First-principles data

Crystal, Space group, System, Method, Result, experiment
Nb₂BiSbS₄, P3̄m1, "substitutional bromine on the sulfur site (site 2 of 2), substitution level 1/16", PBE, a 3.384 angstrom; cell length c 17.68 angstrom; average nearest-neighbor distance at the 3-coordinate dopant site 2.659 angstrom; relative change in volume per atom 1.270 %, -
Co₄Zr₆GeSi₅, Cm, "substitutional vanadium on the zirconium site (site 5 of 6), 8.33% V doping", PBEsol, a 9.922 angstrom; unit-cell parameter b 3.822 angstrom; cell length c 12.72 angstrom; average nearest-neighbor distance at the 15-coordinate dopant site 3.001 angstrom; relative change in volume per atom -1.541 %, -
TlScS₂, P6₃/mmc, -, r²SCAN, a 3.785 angstrom; cell length c 14.96 angstrom; ρ_calc 5.607 g/cc; mean NN distance 2.750 angstrom; minimum nearest-neighbour distance 2.603 angstrom, "a = 3.761, c = 14.942 Å (powder)"
MoSSe, -, "substitutional nitrogen on the sulfur site in a sheet, biaxial ε∥ = +1%, doping level 1 in 12", PBEsol, a 3.232 angstrom; vertical distance between the top and bottom atoms 3.403 angstrom; average nearest-neighbor distance at the 3-coordinate dopant site 1.995 angstrom; change in the in-plane area per atom 0.000 %, -
CSi2, Imma, -, PBEsol, a 2.582 angstrom; unit-cell parameter b 11.64 angstrom; cell length c 4.836 angstrom; ρ_calc 3.115 g/cc; mean NN distance 1.817 angstrom; minimum nearest-neighbour distance 1.544 angstrom, -
ordered Sn₀.₅Si₀.₅C, P3m1, -, PBE, a 3.347 angstrom; cell length c 11.03 angstrom; ρ_calc 5.302 g/cc; mean NN distance 1.987 angstrom; minimum nearest-neighbour distance 1.872 angstrom, -
PdPtSi₂, Pmn2₁, "substitutional zinc on the platinum site, 12.5% Zn doping", PBEsol, a 3.545 angstrom; unit-cell parameter b 5.546 angstrom; cell length c 5.997 angstrom; average nearest-neighbor distance at the 10-coordinate dopant site 2.650 angstrom; relative change in volume per atom 0.119 %, -
ordered Ge₀.₄Si₀.₆, Cm, -, PBEsol, a 6.777 angstrom; unit-cell parameter b 3.913 angstrom; cell length c 16.13 angstrom, -
S-phase Al₂CuMg, -, -, r²SCAN, a 3.994 angstrom; unit-cell parameter b 9.220 angstrom; cell length c 7.029 angstrom, "a = 4.012, b = 9.265, c = 7.124 Å (diffraction, on the paper's own axes)"
CoThSi₃, I4mm, "substitutional gallium on the silicon site (5-fold site), substitution level 1/15", r²SCAN, a 4.168 angstrom; cell length c 9.471 angstrom; mean nearest-neighbor distance dNN of the dopant site 2.368 angstrom; relative change in volume per atom 0.752 %, -
RhLiF₆, R3̄, -, PBE, a 5.195 angstrom; cell length c 13.61 angstrom, "a = 5.02, c = 13.559 Å (299 K, synchrotron powder XRD)"
Fe, I4/mmm, -, PBE, a 2.421 angstrom; cell length c 3.683 angstrom, -
FeSrO₂, P4/mmm, "substitutional bismuth on the iron site, substitution level 1/8", PBEsol, a 3.954 angstrom; cell length c 3.445 angstrom; average nearest-neighbor distance at the 4-coordinate dopant site 2.190 angstrom; relative change in volume per atom 4.567 %, -
BiSbSe₂Te, Cm, -, r2SCAN+D3(BJ), a 7.236 angstrom; unit-cell parameter b 12.53 angstrom; cell length c 10.15 angstrom, -
InTlP₂, Cm, "substitutional cadmium on the indium site, -2% (112̄0) biaxial strain ({110} of the parent cubic lattice), 1 out of 9 replaced", PBE, a 7.245 angstrom; unit-cell parameter b 4.325 angstrom; cell length c 7.243 angstrom; average nearest-neighbor distance at the 4-coordinate dopant site 2.564 angstrom; relative change in volume per atom -0.125 %, -
PbCaS₂, R3̄m, "substitutional scandium on the calcium site, substitution level 1/7", PBEsol, a 4.030 angstrom; cell length c 20.40 angstrom; average nearest-neighbor distance at the 6-coordinate dopant site 2.614 angstrom; relative change in volume per atom -1.275 %, -